We ran HSE06@PBE on a sheet of CdPSe3 (+4% biaxial strain in its plane) and found that its calculated band gap is 1.91 eV. When ordered HfSn0.5Ge0.5O4 (P2, no. 3) is calculated with PBEsol, the calculated band gap is 3.18 eV. When YSc2Ga2N5 (Imm2) (+1.6% uniaxial strain along [001]) is calculated with PBE0, the calculated band gap is 2.62 eV. We ran HSE06 on ordered Zr0.5Ti0.5SSe (P3m1, no. 156) (-3% biaxial strain in the (0001) plane, other dimensions held) (remark: doubtful: the step to a band edge, which was taken from another method's bands, may not hold here) and found that its calculated band gap is 0.00 eV. When Ba2FeTaO6 (P4/mmm, no. 123) (spins alternating (110) planes) is calculated with HSEsol, the calculated band gap is 2.22 eV. Experimentally, Ca2SnO4 (Pbam) has a band gap of 5.05 eV. We ran HSE06@PBE on Ca2SnO4 (Pbam, no. 55) and found that its calculated band gap is 4.46 eV. When ordered Hg0.5Zn0.5SnO3 (R3, no. 146) (-1.2% biaxial strain in the (0001) plane) is calculated with PBE, the calculated band gap is 0.63 eV. As measured, unstrained Te (P3121) has a band gap of 0.34 eV (300 K). We ran PBE+D3(BJ) on Te-I (+1.5% biaxial strain in the (0001) plane) (remark: doubtful: the gap is so narrow that the bands may be crossed or inverted) and found that its calculated band gap is 0.09 eV. When Y2In (P6_3/mmc, no. 194) is calculated with PBE+rVV10L, the calculated band gap is 0.00 eV. When CdZnSnO4 (Pmma) (+1.6% biaxial strain in the (001) plane) is calculated with PBE, the calculated band gap is 0.42 eV. In the lab, unstrained BN (hexagonal, P63/mmc) shows a band gap of 6.5 eV (approximate). We ran PBE0@PBE on w-BN (P6_3mc, no. 186) (+3% biaxial strain in the (0001) plane, other dimensions held) and found that its calculated band gap is 7.43 eV. We ran PBEsol on ZrPtSi (Pnma, no. 62) (+0.75% biaxial strain in the (001) plane) and found that its calculated band gap is 0.00 eV. We ran PBEsol on RuFe3Si4 (R3, no. 146) (+0.5% biaxial strain in the (0001) plane) (remark: doubtful: the gap is so narrow that the bands may be crossed or inverted) and found that its calculated band gap is 0.12 eV. In experiments on unstrained GeSe (Pnma), the band gap is 1.2 eV (optical). When α-GeSe (Pnma, no. 62) (-3% uniaxial strain along [001]) is calculated with rev-vdW-DF2, the calculated band gap is 0.47 eV. When Ni3GeSi2 (P2_1/m, no. 11) (+1% biaxial strain in the (001) plane) is calculated with PBEsol, the calculated band gap is 0.00 eV. When HfSiC2 (P3m1, no. 156) (P3m1 order with 25% unlike pairs) is calculated with optB88-vdW, the calculated band gap is 1.19 eV.